revPBE gives monoclinic Al4PAs2Sb (Pm, monoclinic) (-2.25% biaxial strain in the (010) plane, other dimensions held) a calculated lowest direct bandgap of 0.910 eV. PW91 predicts that tetragonal KLaSn2O6 (P4/mmm, tetragonal) (+1.6% biaxial strain in the (001) plane) has a calculated lowest direct bandgap of 1.611 eV. Experiment gives unstrained GeSe (orthorhombic layered, Pnma) a smallest direct gap of 1.21 eV (300 K, photoreflectance). optB88-vdW predicts that GeSe (Pnma) (on the lattice of GeS) has a calculated lowest direct bandgap of 0.586 eV. DFT (PBE) gives trigonal Hf5S2Se8 (P-3m1, trigonal) (+3% biaxial strain in the (0001) plane) a calculated lowest direct bandgap of 1.154 eV. DFT (PBE) predicts that Ba2ZrTiO6 (Pmm2) (-2% biaxial strain in the (001) plane) has a calculated lowest direct bandgap of 2.929 eV. GLLB-SC gives an isolated sheet of BiSbSe2Te (+3% biaxial strain in its plane) a calculated lowest direct bandgap of 1.789 eV. In experiments on MgTe (F-43m), the band gap is 3.67 eV (2 K). WC predicts that cubic MgTe (magnesium telluride) (F-43m, cubic) has a calculated lowest direct bandgap of 2.347 eV. DFT (PBEsol) gives rhombohedral ScGa2AlO6 (R3, rhombohedral) a calculated lowest direct bandgap of 3.434 eV.